Computed values

Compound	Space group	System	Functional	Remark	Result	lab value
Ag<sub>8</sub>Al<sub>4</sub>Y	C2/m	indium dopant on an aluminum site, sublattice concentration 1/8	HSE06 hybrid DFT	-	near-Fermi-level density of states (DOS, window half-width ≈ 0.4 eV) 0.286 states/eV per atom	-
Fe<sub>2</sub>O<sub>9</sub>SnSr<sub>3</sub>	P-3	-	r2SCAN meta-GGA	-	lattice parameter along the a axis 5.530 Å; cell parameter along the c axis 6.779 Å	-
2H-copper aluminum oxide	P6<sub>3</sub>/mmc	iron dopant on a copper site, sublattice concentration 1/8	r2SCAN+rVV10	-	calculated widest gap in the density of states around E<sub>F</sub> 0.504 eV; calculated energy separation between the highest filled and lowest empty states 0.000 eV	-
CGaTi<sub>2</sub>	R-3m	neutral titanium on the gallium site, 28-atom supercell	r2SCAN meta-GGA	-	near-Fermi-level density of states (DOS, window half-width ≈ 0.4 eV) 0.534 states/eV per atom	-
NbNiPZr(0 1 0) surface	P2<sub>1</sub>/m	film thickness 3.6 Å	HSE06 hybrid DFT	-	calculated band gap E<sub>g</sub> 0.00 eV	-
CuHf<sub>4</sub>Zn<sub>3</sub>	P4/mmm	-	BEEF-vdW	-	near-Fermi-level density of states (DOS, window half-width ≈ 0.2 eV) 0.787 states/eV per atom	-
Co<sub>4</sub>Ga<sub>3</sub>Mg(11-20) surface	R-3m	film thickness 6.1 Å	HISS	doubtful	electron work function 4.09 eV	-
C<sub>2</sub>GaMgV<sub>4</sub>(11-20) surface	P-6m2	film thickness 7.3 Å	HSE06 hybrid DFT	doubtful: it includes the strain energy of another functional's geometry	surface energy per unit area 2.61 J/m2	-
Fe<sub>2</sub>SnU<sub>2</sub>	P4/mbm	-	MACE-MPA-0 (machine-learned potential)	-	mean atomic volume 18.0 Å³ per atom	volume 18.34 Å³/atom (diffraction)
Mo<sub>2</sub>Nb<sub>3</sub>W<sub>3</sub>	Immm	neutral niobium on the tungsten site (next to 4 Mo, 2 Nb and 2 W), 32-atom supercell	DFT (PBEsol)	-	near-Fermi-level density of states (DOS, window half-width ≈ 0.4 eV) 0.543 states/eV per atom	-
CaI2	-	Br substituting for I in a sheet, 1 in 24	r2SCAN+rVV10	-	electron affinity χ 2.67 eV	-
O<sub>4</sub>Sc<sub>4</sub>Se<sub>4</sub>Ti	C2/m	-	MACE-MPA-0 (machine-learned potential)	-	VRH shear modulus G 36.27 GPa; Hill-averaged Young's modulus 94.49 GPa; VRH Poisson's ratio 0.303; isotropic aggregate V<sub>P</sub> 5.272 km/s; shear sound speed (polycrystalline) 2.805 km/s; Debye temperature Θ<sub>D</sub> from the average sound velocity 364.1 K	-